double perovskite Sr2CeIrO6 | MACE-MPA-0 (machine-learned potential) | volume 14.4 Å³/atom; vs experiment: volume = 14.07 Å³/atom (diffraction)
monoclinic GaAl4P4Sb in No. 5 | GFN1-xTB (tight binding) | volume 22.4 Å³/atom
tetragonal Y4InS3 in No. 139 | r2SCAN+D3(BJ) | volume 23.1 Å³/atom
tetragonal Zr5TaIr2 in No. 115 | PET-OMat-S (machine-learned potential) | volume 19.4 Å³/atom